DFT results

PET-OMAD-S (machine-learned potential) run on Ga2Al3As5 (Cm, #8) finished: elastic Debye temperature = 338.8 K
HSE06 run on Rb2TeSeS4 (P1, #1), uniaxial [001] strain of +1.2% finished: theoretical smallest direct gap = 2.076 eV, energy relative to the unstrained cell = 0.153 meV/atom, uniaxial stress, positive in tension = 0.124 GPa
PET-OMat-S (machine-learned potential) run on Li2Ba2SbBi (P-6m2, #187) finished: energy of formation = -0.88 eV per atom
r²SCAN run on Sc2S (P63mc) finished: lattice constant a = 3.542 Å, lattice constant c = 11.48 Å, density = 3.248 g/cm³, mean distance to the nearest neighbour = 2.559 Å
PET-OMat-S+D3(BJ) (machine-learned potential) run on In3As2Sb (P31m, #157) finished: shear modulus (Hill average) = 22.05 GPa, Young's modulus (Hill average) = 57.69 GPa, elastic constant C11 = 81.39 GPa, elastic constant C12 = 39.74 GPa, elastic constant C13 = 26.75 GPa, elastic constant C33 = 101.7 GPa
HSE06 run on Ag4Co3IrTe8 (R-3m, #166), ε_biax = -1% in the (0001) plane finished: volume = 25.4 Å³ per atom
r²SCAN run on Sr3LaTa2Fe2O12 (P1, #1), ferromagnetic (001) sheets with alternating magnetization finished: theoretical band gap = 0.00 eV
rev-vdW-DF2 run on SrIn2O4 (R-3m, #166) finished: elastic constant C33 = 196.1 GPa, elastic constant C44 = 35.92 GPa, Poisson's ratio (Hill average) = 0.360
r2SCAN+D3(BJ) run on P2Se3 (P-3m1, #164), in the As2Se3 lattice finished: elastic constant C33 = 12.38 GPa, elastic constant C44 = 5.98 GPa, Poisson's ratio (Hill average) = 0.162
MACE-MPA-0 (machine-learned potential) run on Hf2TiCrN4 (Imma, #74), Imma chemical order, 46% hetero-pairs finished: energy relative to the Cmmm order = 2.967 meV/atom
WC run on KNiGaF6 (P312), spins parallel finished: largest spin moment on one atom = 1.634 μB
LDA run on TiNiAl6 (C2/m), at 5 GPa finished: volume = 13.7 Å³ per atom
PBE0+SOC run on C8H7NO2 (P21, #4) finished: theoretical band gap = 4.12 eV
PBEsol run on PtCo2PdNi4 (Pmmm, #47), uniaxial [100] strain of -1% finished: volume = 11.6 Å³ per atom
PBEsol run on Zr3GaC (Cmcm, #63) finished: density of states within about 0.2 eV of the Fermi level = 0.729 states/eV per atom
TM run on La4BiAs2Te (P2/m, #10) finished: energy of formation = -1.53 eV per atom
SevenNet-0 (machine-learned potential) run on WMo3N4 (C2/m, #12) finished: shear modulus (Hill average) = 136.3 GPa, Young's modulus (Hill average) = 362.0 GPa, Poisson's ratio (Hill average) = 0.328, longitudinal speed of sound in a polycrystal = 7.057 km/s, transverse speed of sound in a polycrystal = 3.570 km/s, elastic Debye temperature = 548.6 K
PET-OMat-S (machine-learned potential) run on Pt2Al3 (P-3m1, #164), uniaxial [0001] strain of +1.2% (remark: without LO-TO splitting) finished: top optical phonon = 333 cm⁻¹
HSE06+BSE run on monoclinic ZrO2 (P21/c) finished: refractive index at 589 nm with excitons = 2.293 [experiment: refractive index = 2.2 (baddeleyite, at 589 nm)]
PBEsol run on Al3P2As (P3m1), at 4 GPa finished: static permittivity = 10.6
r2SCAN-L run on Cu3Al (P63/mmc, #194) finished: density of states within about 0.2 eV of the Fermi level = 0.317 states/eV per atom
r²SCAN run on Mg2Ge3ZnO6 (Pm), on the lattice of Mg2Sn3ZnO6 finished: theoretical smallest direct gap = 1.655 eV
PBEsol run on ScAgSe2 (C2/m) finished: bulk modulus = 53 GPa
MACE-MPA-0 (machine-learned potential) run on UNi4Sn (F-43m, #216) finished: volume = 14.7 Å³ per atom
r2SCAN+D3(BJ) run on Bi6S2Te7 (C2/m) finished: energy of formation = -0.29 eV per atom
PBEsol run on YGa (Cmcm, #63), uniaxial [100] strain of +1% finished: volume = 23.2 Å³ per atom [experiment: unstrained YGa (Cmcm): volume = 23.79 Å³/atom (diffraction)]
PBEsol run on Cs3OsO4 (I4/mmm, #139) finished: volume = 22.4 Å³ per atom
r²SCAN run on Pb2HgS2Cl2 (C2/m, #12), ε_biax = +1% in the (001) plane finished: energy relative to the unstrained cell = 1.008 meV/atom, mean in-plane stress, positive in tension = 0.619 GPa
RPA@r2SCAN run on GaCuSO (R3m, #160) (remark: doubtful: it includes the strain energy of another functional's geometry) finished: energy of formation = -0.90 eV per atom
r2SCAN+rVV10 run on VSnTeS2Se (Cm, #8) finished: density of states within about 0.4 eV of the Fermi level = 0.452 states/eV per atom, spin polarisation near the Fermi level = 41.28 %, largest spin moment on one atom = 1.450 μB
EAM (force field) run on Ti4W5 (I4/mmm, #139), uniaxial [100] strain of +1.2% finished: energy relative to the unstrained cell = 0.871 meV/atom, uniaxial stress, positive in tension = 1.350 GPa
r²SCAN run on TiNb2 (Cmcm, #63) finished: theoretical band gap = 0.00 eV